ordered Si0.3Ge0.7 [R3m, #160], (0001) in-plane biaxial strain of +1% by DFT (PBEsol) → lowest zone-centre optic mode frequency (negative when imaginary) 47.74 1/cm
KNaCdTe2 [I-4m2] by r2SCAN meta-GGA → lowest zone-centre optic mode frequency (negative when imaginary) 46.35 1/cm, ε_∞ (isotropic average) 5.460, zero-frequency electronic refractive index (directional average) 2.337
Ba1 Be1 H1 Sb1 [P3m1, #156] by PET-OMAD-S (machine-learned potential) → lowest zone-centre optic mode frequency (negative when imaginary) 107.3 1/cm
Ba4 Cl5 P1 [Immm, #71] by DFT (PBEsol) → lowest zone-centre optic mode frequency (negative when imaginary) 41.98 1/cm, ε_∞ (isotropic average) 3.849, zero-frequency electronic refractive index (directional average) 1.962
Pd8 Te1 [I4/mmm, #139] by PET-OMat-S (machine-learned potential) → lowest zone-centre optic mode frequency (negative when imaginary) 61.82 1/cm
yttrium orthoaluminate [Pnma, #62], -1.2% [100] uniaxial strain by r2SCAN meta-GGA → lowest zone-centre optic mode frequency (negative when imaginary) 129.2 1/cm, ε_∞ (isotropic average) 3.855, zero-frequency electronic refractive index (directional average) 1.963; vs measured: unstrained YAlO3 (Pnma): refractive index = 1.97 (mean index); unstrained YAlO3 (orthorhombic distorted perovskite (Pbnm), Pnma): electronic permittivity = 3.7 (single crystal, along c, 300 K, spectroscopic ellipsometry)
Ba1 Ir1 La1 [P3m1, #156] by DFT (PBEsol) → lowest zone-centre optic mode frequency (negative when imaginary) 70.47 1/cm, phonon-induced electrical resistivity parallel to the basal plane at 300 K 26.96 uOhm cm, phonon resistivity ρ_ph parallel to c at T = 300 K 47.42 uOhm cm, total EPC strength λ 0.175, electronic mean free path at T = 300 K 12.16 nm
In4BiSb3 [P-43m], +2.4% uniaxial strain along [001] by MACE-MPA-0 (machine-learned potential) → lowest zone-centre optic mode frequency (negative when imaginary) 37.23 1/cm
Al2 Ga1 In3 N6 [C2/m, #12] by r2SCAN meta-GGA → lowest zone-centre optic mode frequency (negative when imaginary) 135.4 1/cm
Ca1 Cu1 Ga1 La1 [F-43m, #216] by HSE06 hybrid DFT → lowest zone-centre optic mode frequency (negative when imaginary) 70.41 1/cm
F6 I1 Na1 [R-3, #148] by r2SCAN meta-GGA → lowest zone-centre optic mode frequency (negative when imaginary) 38.94 1/cm
Cl3 H4 N1 Pb1 [R3, #146] by r2SCAN meta-GGA → lowest zone-centre optic mode frequency (negative when imaginary) 59.21 1/cm, ε_∞ (isotropic average) 3.276, zero-frequency electronic refractive index (directional average) 1.810, n_e − n_o 0.077
SrPbZnO2ICl [Cm] by HSE06 hybrid DFT → lowest zone-centre optic mode frequency (negative when imaginary) 49.95 1/cm
ordered SnS1.75Te0.25 [R3m, #160] by DFT (PBEsol) → lowest zone-centre optic mode frequency (negative when imaginary) 50.61 1/cm
CrIr3 [Pm-3m], -0.75% biaxial strain in the (110) plane by DFT (PBEsol) → lowest zone-centre optic mode frequency (negative when imaginary) 125.4 1/cm
Y2TeSeF2 [C2/m], -0.5% biaxial strain in the (010) plane by DFT (PBEsol) → lowest zone-centre optic mode frequency (negative when imaginary) 30.15 1/cm
Cu1 Ge1 Y1 [P63mc, #186] by PET-OMAD-S (machine-learned potential) → lowest zone-centre optic mode frequency (negative when imaginary) 95.01 1/cm
osmium tetroxide [I-42m, #121] by r2SCAN+D3(BJ) → lowest zone-centre optic mode frequency (negative when imaginary) 106.9 1/cm
cubic titanium disulfide [Fd-3m, #227] by r2SCAN meta-GGA (remark: doubtful) → lowest zone-centre optic mode frequency (negative when imaginary) -53.48 1/cm
ordered Zn2SnTe0.5Se2.5 [C2/m, #12] by DFT (PBEsol) → lowest zone-centre optic mode frequency (negative when imaginary) 40.41 1/cm
As1 B4 N2 P1 [P3m1, #156], under an applied pressure of 6 GPa by HISS → lowest zone-centre optic mode frequency (negative when imaginary) 144.9 1/cm
LiThNSe [R-3m] by MACE-MPA-0+D3(BJ) (machine-learned potential) → lowest zone-centre optic mode frequency (negative when imaginary) 82.47 1/cm
In2 O6 Zn3 [R3m, #160], (0001) in-plane biaxial strain of -1.5% by HSE06 hybrid DFT → lowest zone-centre optic mode frequency (negative when imaginary) 54.50 1/cm
Cu2ScAlSe4 [I-42m], +1% biaxial strain in the (001) plane by DFT (PBEsol) → lowest zone-centre optic mode frequency (negative when imaginary) 46.75 1/cm